Calculated properties

Task: estimate the WC result for the Y-Cu-Au compound Y2CuAu in Fm-3m (in the unit cell of Y2CuGa).
Answer: density of states within about 0.2 eV of the Fermi energy 0.567 states/eV per atom and Fermi velocity averaged over the Fermi surface 4.372 10⁵ m/s

Task: estimate the r2SCAN+SOC result for niobium tungsten silicide (NbWSi) in Pnma.
Answer: volume per atom 15.5 Å3/atom

Task: estimate the rMS-RPBEl result for ruthenium zirconium nitride (Ru2ZrN) in Cmmm.
Answer: density of states within about 0.2 eV of the Fermi energy 0.646 states/eV per atom

Task: estimate the r2SCAN meta-GGA result for hafnium digermanide in P6222 (in the unit cell of TaGe2).
Answer: lowest zone-center optical phonon frequency (negative if imaginary) 90.80 1/cm

Q: What does PBEsol0 give for RbBe4As3 in P4/mmm?
A: The theoretical lowest direct bandgap is 2.128 eV.

Q: What does DFT-LDA give for W2Mo2S7Se in P3m1?
A: The theoretical band gap is 0.68 eV.

Q: What does rVV10 give for Cd4SSeTe2 in Pmm2 (remark: doubtful: two programs disagree under rVV10)?
A: The volume per atom is 26.9 Å3/atom.

Task: estimate the HISS result for GeSi3C3Sn in Amm2.
Answer: compression modulus 161 GPa

Q: What does vdW-DF2 give for CaMg2CdO4 in Cmmm (-1.5% biaxial strain in the (001) plane)?
A: The volume per atom is 12.5 Å3/atom.

Task: estimate the bond-order (force field) result for ordered Zn0.75Cd0.25Te in P-43m.
Answer: volume per atom 29.0 Å3/atom

Task: estimate the vdW-DF-cx result for the Ti-V-Ir compound TiV2Ir in F-43m.
Answer: E_f -0.50 eV/atom

Q: What does WC give for ordered CuGa0.5Al0.5O2 in Pmma?
A: The theoretical band gap is 1.40 eV.
Experimentally, CuGa0.5Al0.5O2 (alloy, R-3m) has a band gap of 2.84 eV (optical absorption).

Q: What does DFT-LDA give for Fe2O3 in R-3c?
A: The density of states within about 0.4 eV of the Fermi energy is 0.887 states/eV per atom, the spin polarization near EF is -74.82 % and the largest atomic spin magnetic moment is 0.937 μ_B.
Measurements on Fe2O3 (R-3c) find an ordered moment of 4.9 μB (α, for Fe).

Task: estimate the r2SCAN meta-GGA result for L12 Pt3Mn (+1.6% (110) biaxial strain).
Answer: ρ 17.45 g/cm³, average nearest-neighbor distance ⟨dNN⟩ 2.730 angstrom, minimum distance from Pt to its nearest neighbors 2.730 angstrom, maximum first-shell bond length around platinum 2.809 angstrom and lattice strain Δd/d0 of the (110) planes -1.234 %

Task: estimate the r2SCAN+D3(BJ) result for Sc2CF2 in P-3m1.
Answer: theoretical lowest direct bandgap 1.711 eV

Q: What does r2SCAN meta-GGA give for In6PSb2As3 in C2?
A: The E_f is -0.32 eV/atom.

Task: estimate the PET-OMAD-S (machine-learned potential) result for the Ca-Mg-Sc-Ag compound CaMg3Sc2Ag6 in I4mm.
Answer: E_f -0.26 eV/atom

Task: estimate the r2SCAN+D3(BJ) result for BiSbAlS4Br in Cm (-2.4% biaxial strain in the (001) plane, other dimensions held).
Answer: average nearest-neighbor distance ⟨dNN⟩ 2.531 angstrom, minimum distance from Al to its nearest neighbors 2.389 angstrom and maximum first-shell bond length around aluminum 2.453 angstrom

Task: estimate the r2SCAN meta-GGA result for TiSiC2 in P-4m2 (pressure: 5 GPa).
Answer: relative volume change -2.454 %

Task: estimate the rSCAN result for the Pd-Ag compound PdAg in Pmma.
Answer: density of states within about 0.4 eV of the Fermi energy 0.509 states/eV per atom

Task: estimate the PET-OMat-S (machine-learned potential) result for titanium vanadium carbide (Ti4VC4) in I4/m.
Answer: volume per atom 11.0 Å3/atom

Q: What does DFT-LDA give for ScTaP2 in R-3m?
A: The volume per atom is 16.3 Å3/atom.

Task: estimate the DFT-LDA result for GaHg2CuTeS3 in P1.
Answer: E_f -0.41 eV/atom

Q: What does CHGNet 0.3.0 (machine-learned potential) give for copper(II) oxide in P42/mmc?
A: The volume per atom is 11.1 Å3/atom.
As measured, CuO (C2/c) has a volume of 10.11 Å³/atom (diffraction).